Computed values

In the lab, Ag (Fm-3m) shows a volume of 16.87 Å³/atom (diffraction). According to SCC-DFTB (tight binding), 3C-Ag has a volume of 19.3 Å³/atom.
At the GGA-PBE level, Sc<sub>2</sub>InGaO<sub>6</sub> (R32) (R32 ordering, 100% unlike pairs) shows a volume of 11.9 Å³/atom.
In the lab, Si (Ia-3) shows a volume of 18.26 Å³/atom (diffraction). At the Tersoff (force field) level, BC8 Si shows a volume of 18.3 Å³/atom.
At the rSCAN level, Ba<sub>2</sub>ZrTiO<sub>6</sub> (P4mm) shows a volume of 13.9 Å³/atom.
According to PET-MAD-S 1.6+D3(BJ) (machine-learned potential), GeSi<sub>2</sub>O<sub>6</sub> (C222) (+2% [010] uniaxial strain) has a volume of 14.5 Å³/atom.
Measurements on LaAg (Pm-3m) find a volume of 26.58 Å³/atom (diffraction). According to r2SCAN meta-GGA, CsCl-type LaAg (Pm-3m) has a volume of 27.8 Å³/atom.
At the GGA-PBEsol level, GaAlAs<sub>2</sub> (P3m1) shows a volume of 23.0 Å³/atom.
At the r2SCAN+rVV10 level, H<sub>2</sub>CoO<sub>2</sub> (P-3m1) ((0001) plane strained biaxially by +0.8%) shows a volume of 7.7 Å³/atom.
At the GGA-PBE level, Sn<sub>2</sub>PbSi (Pmm2) shows a volume of 34.0 Å³/atom.
When ZrSiO4 (I41/amd) at ambient pressure is measured, the volume is 10.93 Å³/atom (diffraction). According to WC, ZrSiO<sub>4</sub> (R-3m) (under an applied pressure of 4 GPa) has a volume of 21.9 Å³/atom.
Experiment gives CdO (Fm-3m) a volume of 12.94 Å³/atom (diffraction). According to DFT-LDA, rock-salt CdO has a volume of 12.7 Å³/atom.
At the PET-OMat-S (machine-learned potential) level, ZrSi3O8 (R3m) (at 1.5 GPa) shows a volume of 19.9 Å³/atom.
According to DFT-LDA, Al<sub>6</sub>NAs<sub>5</sub> (P3m1) has a volume of 20.3 Å³/atom.
According to r2SCAN meta-GGA, Sn<sub>5</sub>SbAs<sub>6</sub> (Cm) has a volume of 26.1 Å³/atom.
According to GGA-PBEsol, YSc<sub>2</sub>InN<sub>4</sub> (Pmmm) has a volume of 12.4 Å³/atom.
At the DFT-LDA level, SnGeSiS<sub>6</sub> (Cc) (under an applied pressure of 2 GPa) shows a volume of 21.1 Å³/atom.